Calculated properties

Within GGA-PBEsol, ScCoIr2B2 (Cccm) (-2% biaxial strain in the (010) plane) is found to have an atomic volume of 11.6 Å³ per atom.

Within HSE, Hf2ZnC (P63/mmc) is found to have a calculated band gap Eg of 0.00 eV.

Within PET-OMat-S (machine-learned potential), NaLaTe2 (R-3m) is found to have a B0 of 26 GPa.

La4Zn3Ga (R-3m) was studied in r²SCAN, where its min. optical phonon freq. at Γ (imag. as negative) equals 61.27 cm⁻¹.

Within DD-r2SCANH, potassium metaaluminate (KAlO2) (Pna21) is found to have a calculated smallest direct gap of 7.944 eV.

InNiSn (P4/nmm) was studied in SCAN (remark: doubtful: it includes the strain energy of another functional's geometry), where its E_f equals -0.13 eV atom⁻¹.

Ca2PtO4 (Cmmm) was studied in SG4, where its min. optical phonon freq. at Γ (imag. as negative) equals 117.2 cm⁻¹.

Cd3ZnSTe3 (P3m1) was studied in GGA-PBEsol, where its min. optical phonon freq. at Γ (imag. as negative) equals 24.28 cm⁻¹, its average lattice thermal conductivity at 300 K equals 3.801 W/m·K, its phonon thermal conductivity perpendicular to the c-axis at 300 K equals 4.147 W/m·K, its lattice thermal conductivity parallel to c (300 K) equals 3.107 W/m·K and its average lattice thermal conductivity of the isotopically pure crystal at 300 K equals 3.859 W/m·K.

Sn4SSeTe2 (R-3m) was studied in r²SCAN, where its min. optical phonon freq. at Γ (imag. as negative) equals -64.15 cm⁻¹.

HfTaF6 (Fm-3m) (on the lattice of HfVF6) was studied in DFT-LDA (remark: doubtful: a missing or small moment may come from starting with too little spin, or none), where its density of states N(E) averaged over approximately EF ± 0.2 eV equals 0.789 states/eV per atom.

TaNiCu4 (F-43m) was studied in DFT-LDA (remark: doubtful: it includes the strain energy of another functional's geometry), where its E_f equals 0.03 eV atom⁻¹.

Within r²SCAN, InBiTa2O8 (P-1) (remark: without LO-TO splitting) is found to have a highest Γ-point phonon frequency of 873 cm⁻¹.

Bi4O7 (P-1) (+3% biaxial strain in the (100) plane, other dimensions held) was studied in SevenNet-l3i5 (machine-learned potential), where its strain energy equals 15.20 meV atom⁻¹ and its mean biaxial stress (tension positive) equals 4.504 GPa.

BaSr2NiSi2O8 (P-3m1) was studied in PBEsol+U, where its atomic volume equals 12.8 Å³ per atom.

Within r²SCAN, Cs5AuO2Te (P4/mmm) (remark: doubtful) is found to have a conduction-band effective mass of 1.04 mₑ.

L10 AuCu (P4/mmm) (+2% uniaxial strain along [110]) was studied in PET-OMat-S (machine-learned potential), where its min. optical phonon freq. at Γ (imag. as negative) equals 150.0 cm⁻¹.

Within PET-OMat-S (machine-learned potential), GaAl3N2P2 (P3m1) is found to have an atomic volume of 15.6 Å³ per atom.

Within SevenNet-l3i5 (machine-learned potential), Cd2ZnS2Te (I-4m2) (remark: without LO-TO splitting) is found to have a highest Γ-point phonon frequency of 264 cm⁻¹.

Y2AgSn (P4/mmm) was studied in WC, where its density of states N(E) averaged over approximately EF ± 0.2 eV equals 0.972 states/eV per atom and its average electron speed at the Fermi level equals 2.769 10⁵ m/s.

Nb6InBi (Pm-3) was studied in r²SCAN (remark: without LO-TO splitting), where its highest Γ-point phonon frequency equals 197 cm⁻¹.

TaTiZn4 (Pmmm) was studied in r²SCAN, where its E_f equals -0.12 eV atom⁻¹.

Within GGA-PBEsol, BaPtGa (P63/mmc) (on the lattice of SrPtGa) is found to have a 300 K lattice-scattering resistivity in the basal plane of 24.85 uOhm cm, a phonon contribution to the c-axis resistivity at 300 K of 35.03 uOhm cm, an electron-phonon coupling strength λ of 0.560 and a 300 K electron mean free path of 5.436 nm.

Within PET-OMAD-S (machine-learned potential), dimagnesium iron hexahydride (Mg2FeH6) (Fm-3m) (at 20 GPa) is found to have a B0 of 146 GPa. In the lab, Mg2FeH6 (Fm-3m) shows a bulk modulus of 75.4 GPa (powder, high-pressure synchrotron X-ray diffraction).

Within HSE, SrZn2SiAs (I4mm) is found to have an E_f of -0.40 eV atom⁻¹.